Computed values

TiReSSe3 (space group P3m1) by PBE+D3(BJ) → formation energy -0.62 eV/atom
Ge1 Pb7 Sn4 (space group Cm, No. 8) by r²SCAN → density of electronic states g(E) within roughly 0.4 eV on either side of the Fermi level 0.219 states/eV per atom
L12-ordered PtFe3 by PBEsol → Debye temperature from elastic constants 323.1 K
Mg2Pb (space group Fm-3m) by r²SCAN (remark: without LO-TO splitting) → highest phonon wavenumber at q = 0 (without LO–TO splitting) 216 cm^-1
cubic SrTiO3 (space group Pm-3m, No. 221), biaxially strained by +1.5% in the (001) plane, cell otherwise fixed by LDA → electron effective mass m* 0.53 mₑ; vs measured: SrTiO3 (Pm-3m): electron mass = 1.5 mₑ (a cyclotron mass, at a low temperature, by quantum oscillations, on electron-doped single crystals)
SrNbO3 (space group Imma) by SevenNet-l3i5 (machine-learned potential) → ΔE (vs. Pm-3m phase) -4.27 meV atom⁻¹
Cu2 Ni1 (space group I4/mmm, No. 139), biaxially strained by +1.6% in the (001) plane, cell otherwise fixed by MEAM (force field) (remark: without LO-TO splitting) → highest phonon wavenumber at q = 0 (without LO–TO splitting) 228 cm^-1
Se1 Y1 (space group Fm-3m, No. 225), cell parameters taken from YTe by PBEsol → density of electronic states g(E) within roughly 0.2 eV on either side of the Fermi level 0.657 states/eV per atom, average Fermi velocity 6.702 10⁵ m/s
orthorhombic AgF2, under biaxial strain of +1% in the (001) plane by r²SCAN+D3(BJ) → density of electronic states g(E) within roughly 0.4 eV on either side of the Fermi level 0.486 states/eV per atom, E_strained − E_unstrained 0.797 meV atom⁻¹, average of the two in-plane principal stresses (tension taken as positive) 1.220 GPa
YSc2AlN4 (space group R-3m) by HSE06 → computed smallest direct gap 2.376 eV
Al3 Co1 Cu1 Ni1 (space group P4mm, No. 99) by PET-OMat-S (machine-learned potential) → formation energy -0.50 eV/atom
Sb1 Sc1 Se1 Te2, sheet, under an in-plane biaxial strain of +1% by HSE06 (remark: doubtful) → EA 4.15 eV
F6 K1 Mg2 Rb1 (space group P4/mmm, No. 123), under biaxial strain of -1.6% in the (001) plane by PET-OMat-S (machine-learned potential) → E_strained − E_unstrained 2.950 meV atom⁻¹, average of the two in-plane principal stresses (tension taken as positive) -2.236 GPa
Cr1 La2 O6 V1 (space group P4/mmm, No. 123) by TPSS → net spin moment 0.50 Bohr magnetons per atom
LiInHf2O6 (space group Pmm2), at 6 GPa by PBEsol (remark: doubtful) → orientationally averaged effective hole mass (harmonic average) 2.304 mₑ
Ag1 Cu1 Ni1 Pt1 (space group Pmmm, No. 47) by SevenNet-l3i5 (machine-learned potential) → formation energy 0.04 eV/atom
ordered AlSb0.25As0.75 (space group P3m1, No. 156) by PET-OMat-S (machine-learned potential) → C44 29.57 GPa, VRH Poisson's ratio 0.259, calculated Vickers hardness (empirical relation) 5.193 GPa, polycrystalline longitudinal sound velocity 5.309 km s⁻¹, polycrystalline transverse sound velocity 3.027 km s⁻¹, Debye temperature from elastic constants 341.9 K
NbWS4 (space group P-6m2) by PBE → density of electronic states g(E) within roughly 0.2 eV on either side of the Fermi level 0.414 states/eV per atom
C6 Nb1 Si5 (space group P3m1, No. 156) by PET-OMat-S (machine-learned potential) → lowest q = 0 optical phonon frequency ν_opt (minus sign if imaginary) 80.38 cm^-1
FeGeO3 clinopyroxene (space group C2/c) by PBE+U → net spin moment 0.00 Bohr magnetons per atom
Cu9 Ru3 V4 (space group P-6m2, No. 187) by PBE → largest local magnetic moment (spin contribution) 2.140 μB
Na5 Rb1 S6 (space group Amm2, No. 38), under biaxial strain of +1.5% in the (010) plane by HSE06 → computed electronic band gap 1.91 eV
Cl6 Cs2 Li1 Lu1 (space group R-3m, No. 166) by SevenNet-l3i5 (machine-learned potential) → atomic volume 30.1 Å³/atom
N8 V1 W7 (space group P3m1, No. 156), uniaxial strain ∥ [0001]: +1.5% by AM05 → computed electronic band gap 0.00 eV